Crystal	Space group	Theory	Bulk modulus [GPa]	measured
PtS	P4_2/mmc	r²SCAN	145	-
B1 RbH	-	GGA-PBEsol	12	bulk modulus 10 GPa (powder, high-pressure X-ray diffraction)
Ag2GeTe3	Imm2	PET-OMat-S (machine-learned potential)	39	-
La2ZrNbGe2	Immm	PET-OMat-S (machine-learned potential)	58	-
RbSbO2	C2/c	r²SCAN	28	-
ordered Rb0.5Li0.5IO3	Pm	GGA-PBEsol	16	-
PdHgF6	R-3	PET-OMat-S (machine-learned potential)	23	-
ordered Ge2.5Si0.5N4	R-3m	GGA-PBEsol	244	-
YTlSe2	P6_3/mmc	PET-OMat-S (machine-learned potential)	38	-
Mg2Sc6CO	Fm-3m	SevenNet-0 (machine-learned potential)	105	-
ordered Mg0.75Cd0.25Se	P-43m	PET-OMAD-S (machine-learned potential)	47	-
ordered Ba0.5Ca0.5AgP	P-3m1	PET-OMAD-S (machine-learned potential)	61	-
ordered Sn0.5Ge0.25Si0.25	Pmm2	GGA-PBEsol	56	-
Cu2GeTe3	Imm2	GGA-PBEsol	58	-
KRb2Nb3O9	P3m1	GGA-PBEsol	114	-
Ca6Al2O	C2/m	MACE-MPA-0 (machine-learned potential)	33	-